DFT results

Formula  Symmetry  Case  Method  V/N [Å³/atom]  measured
SnGe2SiO8  No. 47  -1% uniaxial deformation along [010]  DFT (PBE)  10.0  -
Ga4As3Sb  R3m  -  DFT-LDA  23.9  -
AuPdIn8  No. 21  -  DFT (PBE)  25.1  -
calcium sulfate (CaSO4)  No. 216  -  DFT (PBEsol)  25.2  CaSO4 (Cmcm): volume 12.71 Å³/atom (diffraction)